First-principles data

LDA gives ReSSe (space group R3m) a density of states within about 0.2 eV of the Fermi energy of 0.678 states/eV per atom and a mean Fermi velocity ⟨vF⟩ of 3.583 10⁵ m/s.
r²SCAN+rVV10 predicts that CoPt (space group Pm-3m) has a density of states within about 0.2 eV of the Fermi energy of 0.777 states/eV per atom, a spin polarization near EF of -77.52 % and a max. atomic spin moment ms of 2.212 μ_B. Measurements on CoPt (P4/mmm) find an ordered moment of 1.7 μB (powder, for Co, neutron diffraction).
MS2 gives TiTaGe2 (space group Pmm2) a density of states within about 0.2 eV of the Fermi energy of 0.426 states/eV per atom and a mean Fermi velocity ⟨vF⟩ of 6.052 10⁵ m/s.
PBEsol predicts that NbMo2CN2 (space group P3m1) has a density of states within about 0.2 eV of the Fermi energy of 0.330 states/eV per atom.
r²SCAN+rVV10 gives WNbTe4 (space group P-6m2) (external pressure of 4 GPa) a density of states within about 0.2 eV of the Fermi energy of 0.524 states/eV per atom.
PBEsol gives EuSnN2 (space group P3m1) (+0.8% biaxial strain in the (0001) plane) (remark: doubtful: the average over energy may be far from the value at the Fermi level itself, and can even change the other way) a density of states within about 0.2 eV of the Fermi energy of 1.072 states/eV per atom.
PBE gives Pb3Si3C2 (space group P3m1) a density of states within about 0.2 eV of the Fermi energy of 0.398 states/eV per atom.
PBE+D3(BJ) predicts that Au2GaAl3 (space group Pmmm) (with the lattice vectors of Cu2GaAl3) has a density of states within about 0.2 eV of the Fermi energy of 0.280 states/eV per atom.
PBE predicts that Re2Cr (space group P-3m1) has a density of states within about 0.2 eV of the Fermi energy of 1.110 states/eV per atom.
PBE predicts that VMgAs (space group C2) (with the lattice vectors of VInAs) has a density of states within about 0.2 eV of the Fermi energy of 0.852 states/eV per atom.
r2SCAN gives Sc3Al (space group P63/mmc) a density of states within about 0.2 eV of the Fermi energy of 1.453 states/eV per atom.
r2SCAN predicts that CdSnSeTe (space group P3m1) (with the lattice vectors of CdZnSeTe) has a density of states within about 0.2 eV of the Fermi energy of 0.182 states/eV per atom and a mean Fermi velocity ⟨vF⟩ of 5.177 10⁵ m/s.
WC predicts that Mo2TiN3 (space group P-3m1) (at 1.5 GPa) has a density of states within about 0.2 eV of the Fermi energy of 0.492 states/eV per atom.
PBE gives In (indium) (space group I4/mmm) (external pressure of 1 GPa) a density of states within about 0.2 eV of the Fermi energy of 0.462 states/eV per atom, a mean Fermi velocity ⟨vF⟩ of 14.61 10⁵ m/s, an orientationally averaged unscreened plasma frequency of 10.29 eV, a free-carrier plasma energy in the ab plane of 10.40 eV, a c-axis Drude plasma frequency of 10.05 eV and an orientationally averaged ρλ figure of merit of 7.309 10⁻¹⁶ Ω m². As measured, In (I4/mmm) at ambient pressure has a plasma energy of 10.9 eV (unrestricted Drude plus two-Lorentz fit).
r2SCAN predicts that Ni3Au3Sn2 (space group R-3m) (+1.5% biaxial strain in (11-20), no Poisson relaxation) has a density of states within about 0.2 eV of the Fermi energy of 0.457 states/eV per atom, an energy difference ΔE with respect to the unstrained lattice of 5.536 meV per atom and an average in-plane stress (tensile positive) of 3.439 GPa.
PBEsol gives IrPt3Si4 (space group Pm) a density of states within about 0.2 eV of the Fermi energy of 0.239 states/eV per atom.